WC predicts that TiIrAgAl6 (P4mm) (in the unit cell of TiIrCuAl6) has a density of states within about 0.2 eV of the Fermi level of 0.387 states/eV per atom.

r²SCAN gives Al5N2PAs2 (R3m) (at 4 GPa) a lowest optical phonon at the zone centre (negative if imaginary) of 56.22 cm⁻¹.

r²SCAN predicts that PtAu (P4/nmm) has a resistivity at 300 K of 10.1 μΩ cm. Experimentally, Au0.5Pt0.5 (alloy) has a resistivity of 43.5 μΩ cm (quenched single-phase solid solution, approximate maximum near 50% Au).

PBEsol gives ordered PbSe0.5Te0.5 (R-3m) (+1.5% isotropic strain within the (0001) plane) a calculated band gap of 0.30 eV. As measured, unstrained PbSe0.5Te0.5 (alloy, Fm-3m) has a band gap of 0.3 eV (300 K, optical gap).